Calculated properties

| compound | symmetry | system | method | remark | result | experiment |
|---|---|---|---|---|---|---|
| FeK2C4O4 | Fddd, no. 70 | point defect Rh_Fe, site fraction 1/4 | GGA-PBEsol | - | substitutional energy 3.04 eV | - |
| tin germanide (SnGe) | P-4m2, no. 115 | neutral point defect Cu_i, 32-site supercell | r²SCAN | - | maximum host-atom displacement Δr_max 0.102 angstrom | - |
| At | - | point defect Te_At in a sheet, site fraction 1/32 | LDA | - | net μ_spin per cell 1 Bohr magnetons; maximum site-projected spin moment 0.468 Bohr magnetons | - |
| titanium cobalt iridium germanide (Ti4Co3IrGe4) | Pm, no. 6 | - | r²SCAN | - | mean separation ⟨d⟩ between iridium and its 12 closest neighbors 2.715 angstrom; mean separation ⟨d⟩ between cobalt and its 12 closest neighbors 2.672 angstrom | - |
| tin silicide (SnSi3) | Pm, no. 6 | point defect Sb_Sn (site 3 of 3), site fraction 1/6 | r²SCAN | - | substitutional energy 0.28 eV | - |
| plutonium boride (PuB12) | Fm-3m, no. 225 | (0 0 1) surface plane, 11.1 Å thick layer | LDA | - | DOS within ~0.2 eV of EF 0.355 states/eV per atom; spin polarization near the Fermi level 31.82 %; maximum site-projected spin moment 4.547 Bohr magnetons | - |
| RuNi2Cu intermetallic | R3m, no. 160 | (11-20) surface plane, 7.7 Å thick layer | r2SCAN+rVV10 | doubtful | net magnetization 0.64 μ_B/atom | - |
| Nb2RuAl3 intermetallic | P6_3/mmc, no. 194 | - | r²SCAN | - | E_form -0.54 eV atom⁻¹ | - |
| indium bromide (InBr2) | Pnna, no. 52 | (0 0 1) surface plane, 5.2 Å thick layer | HISS | - | calculated Eg (direct) 4.325 eV | - |
| lanthanum platinum germanide (LaPtGe3) | I4mm, no. 107 | - | SevenNet-l3i5 (machine-learned potential) | - | second-order elastic constant C44 15.86 GPa; ν_VRH 0.406; aggregate compressional wave velocity VP 3.683 km s⁻¹; transverse acoustic velocity vT in polycrystalline form 1.464 km s⁻¹; Debye temperature ΘD from the average sound velocity 179.8 K | - |
| Ba2MgAu intermetallic | - | film with its surfaces parallel to the (110) planes, thickness t ≈ 8 Å (ordered-cell indices), Ni substitution at the outermost Au sites | HSE03 | - | DOS within ~0.2 eV of EF 0.959 states/eV per atom | - |
| rubidium lithium manganese hydride (Rb2LiMnH6) | P-3m1, no. 164 | - | rSCAN | - | maximum site-projected spin moment 2.024 Bohr magnetons | - |
| FeAl intermetallic | Pm-3m, no. 221 | point defect Mn_Al, site fraction 1/16 | EV93 | - | DOS within ~0.4 eV of EF 1.102 states/eV per atom; spin polarization near the Fermi level -57.34 %; net μ_spin per cell 12.62 Bohr magnetons; maximum site-projected spin moment 1.979 Bohr magnetons | - |
| Ti4AgZn intermetallic | - | film with its surfaces parallel to the (110) planes, roughly 8 Å in thickness, outermost Ag sites occupied by Au | HSEsol | - | net magnetization 0.43 μ_B/atom | - |
| Y2CN2O2 | P-3m1, no. 164 | - | HSE06 | - | calculated electronic band gap 5.21 eV | - |
| BaMg5Ga2 intermetallic | Immm, no. 71 | - | r²SCAN | - | calculated electronic band gap 0.00 eV | - |
| Sb2SeTe2 | - | two-dimensional crystal | LAK | - | calculated largest Eg near the Fermi energy 0.794 eV; calculated energy gap between occupied and unoccupied states 0.794 eV | - |
| Ba2CuGe2O7 | P-421m | (100) surface, 12.7 Å film | HISS | - | maximum site-projected spin moment 0.815 Bohr magnetons | - |
| Li3H3N2 | Pm, no. 6 | - | GGA-PBEsol | - | calculated largest Eg near the Fermi energy 1.856 eV; calculated energy gap between occupied and unoccupied states 1.856 eV | - |
| FeIr2Rh intermetallic | I-4m2, no. 119 | - | r²SCAN | - | DOS within ~0.2 eV of EF 0.712 states/eV per atom; avg. Fermi velocity vF 3.972 10⁵ m/s; spin polarization near the Fermi level 5.57 %; maximum site-projected spin moment 3.225 Bohr magnetons | - |
| Al2GaP2Sb | I-4m2, no. 119 | (1 0 0) surface plane, 10.0 Å thick layer | LDA | - | electron affinity 4.59 eV | - |
| AlB2-type USi2 | - | (11-20) surface plane, 10.0 Å thick layer | SevenNet-0 (machine-learned potential) | - | specific surface energy 1.14 J m-2 | - |
| hafnium titanium silicide (HfTi2Si3) | C2, no. 5 | - | GGA-PBEsol | - | E_form -0.84 eV atom⁻¹ | - |
| RhCo3As4P4 | P1, no. 1 | - | r²SCAN | - | strong optical absorption onset E_onset at 10 μm⁻¹ 1.131 eV; reflectance at 589 nm 48.39 %; n(589 nm) 5.046; absorption index k at 589 nm 1.599; n(193 nm) 1.514; absorption index k at 193 nm 2.591 | - |
| MgHf4N5 | - | (001) film, about 9 Å thick ({100} on the underlying cubic axes), with Zn for the outermost Mg | rev-vdW-DF2 | - | work function 2.27 eV | - |
| zinc aluminum selenide (ZnAl2Se4) | I-42m, no. 121 | (1 0 1) surface plane, 14.6 Å thick layer | sX-LDA | - | calculated electronic band gap 2.58 eV | bulk ZnAl2Se4 (I-4): band gap 3.52 eV (13 K, optical energy gap) |
| 1T-NbSe2 | - | point defect Y_Nb, site fraction 1/9 | r2SCAN+rVV10 | - | substitutional energy -1.58 eV | - |
| tantalum ruthenium silicide (TaRuSi) | Pnma, no. 62 | (0 1 0) surface plane, 7.7 Å thick layer | r2SCAN+SOC | doubtful: it includes the strain energy of another functional's geometry | specific surface energy 3.03 J m-2 | - |
| Mo12PtAg2Al | P2/m | - | HSE06 | - | DOS within ~0.4 eV of EF 0.591 states/eV per atom | - |
| Pt5Cu7 | C2/m | (010) surface, 12.1 Å film | HSE06 | doubtful: it includes the strain energy of another functional's geometry | specific surface energy 1.59 J m-2 | - |
| Ca3Mg2Ag intermetallic | C2/m, no. 12 | neutral point defect Ag_Mg (next to 4 Ag, 8 Ca and 2 Mg), 36-site supercell | GGA-PBEsol | - | DOS within ~0.4 eV of EF 0.774 states/eV per atom | - |
| Ta2Nb2MoP5 | P-6m2 | neutral Mo interstitial, 30-atom cell | N12 | - | DOS within ~0.4 eV of EF 0.433 states/eV per atom | - |